First-principles data

1. BaTiO3 (Amm2), at 6 GPa: SevenNet-l3i5+D3(BJ) (machine-learned potential) mean atomic volume 12.5 Å^3/atom; vs expt.: BaTiO3 (Amm2) at ambient pressure: volume = 12.87 Å³/atom (diffraction)
2. delta-NbNi₃, -3% biaxial strain in the (001) plane, other dimensions held: GGA-PBEsol density of states within about 0.2 eV of the Fermi energy 0.620 states/eV per atom
3. Fe₂GaO₄ (Imma, #74), +2.4% biaxial strain in the (001) plane: MACE-MPA-0 (machine-learned potential) mean atomic volume 11.5 Å^3/atom
4. HMnO₂ (Pmn2₁, #31): r²SCAN (remark: not the ground state; doubtful) maximum atom-resolved spin moment 3.314 μB
5. ordered Cd₀.₅Hg₀.₅S₀.₂₅Te₀.₇₅ (Pm, #6), +2.4% biaxial strain in the (100) plane, other dimensions held: PBE+D3(BJ) calculated band gap 0.00 eV
6. BaPbZrHfO₆ (Pmmm, #47): GGA-PBEsol D_calc 8.256 g cm⁻³, average nearest-neighbour interatomic distance 2.241 Å, lattice parameter a 4.150 Å, lattice parameter b 5.866 Å, lattice constant c 5.867 Å, average nearest-neighbor distance at the 6-coordinate Hf site 2.067 Å
7. ordered Sr₀.₅Ca₀.₅TiO₃ (P4mm, #99), +3.6% biaxial strain in the (001) plane, other dimensions held: r²SCAN (remark: doubtful) hole effective mass mh* harmonically averaged over directions 1.296 m_e
8. beta-Ca₃Al₂N₄, +1% uniaxial strain along [001]: GGA-PBE lattice parameter a 10.58 Å, lattice parameter b 8.287 Å, lattice constant c 5.598 Å, D_calc 3.119 g cm⁻³, average nearest-neighbour interatomic distance 2.099 Å, distance from aluminum to the closest atom in its first coordination shell 1.912 Å; vs expt.: unstrained Ca3Al2N4 (monoclinic, first polymorph): density = 3.097 g/cm³ (single crystal, calculated from X-ray cell)
9. ScPb2BiO6 (Fm-3m), on the lattice of ScPb2TaO6: HSE calculated Eg^dir 3.714 eV
10. Ni₃Cu (I4/mmm, #139): GGA-PBE magnetic moment per atom 0.39 μ_B/atom
11. RuIn₃ (P4₂/mnm, #136): GGA-PBEsol mean atomic volume 21.9 Å^3/atom
12. NbSnBi (Cc, #9): LDA density of states within about 0.4 eV of the Fermi energy 0.464 states/eV per atom
13. Fe₃Ga (Fm-3m, #225), on the lattice of Fe3Si: r²SCAN magnetic moment per atom 1.67 μ_B/atom
14. ordered Mg₀.₂₅Cd₀.₇₅O (Pm, #6): GGA-PBEsol enthalpy of formation -1.43 eV per atom
15. Sr₂InTaO₆ (Fm-3m, #225): LDA enthalpy of formation -3.10 eV per atom
16. RuBiO₃ (Pm-3m, #221): LAK magnetic moment per atom 0.23 μ_B/atom
17. Mo5RuAl2 (P-4m2): SevenNet-0 (machine-learned potential) bulk elastic modulus 241 GPa
18. Al4PAs3 (Pmm2), -1.6% biaxial strain in the (001) plane: r2SCANh calculated Eg^dir 2.275 eV
19. ordered Sn₀.₂Si₀.₈C (P3m1, #156), +1% uniaxial strain along [1-100]: GFN1-xTB (tight binding) (remark: doubtful) electron band mass 0.75 m_e
20. MnTaC2 (Amm2): GGA-PBEsol density of states within about 0.2 eV of the Fermi energy 0.555 states/eV per atom, mean magnitude of the group velocity on the Fermi surface 3.383 10⁵ m/s, spin polarization near EF -36.93 %, maximum atom-resolved spin moment 0.839 μB
21. IrCo₂ (C2/m, #12): LDA (remark: doubtful: it includes the strain energy of another functional's geometry) enthalpy of formation 0.10 eV per atom
22. GaAl3N4 (P3m1), +3% biaxial strain in the (0001) plane, other dimensions held: PW91 hole effective mass mh* harmonically averaged over directions 0.644 m_e, total energy per atom referenced to zero strain 27.05 meV/atom, mean in-plane stress σ∥ (positive = tensile) 12.29 GPa
23. Na2CO3 (C2/m), +3% biaxial strain in the (001) plane: PET-OMAD-S (machine-learned potential) mean atomic volume 11.9 Å^3/atom; vs expt.: unstrained Na2CO3 (C2/m): volume = 11.39 Å³/atom (110 K, diffraction)
24. Sr₂TiNbO₆ (P4/mmm, #123), at 9 GPa: GGA-PBEsol density of states within about 0.2 eV of the Fermi energy 0.183 states/eV per atom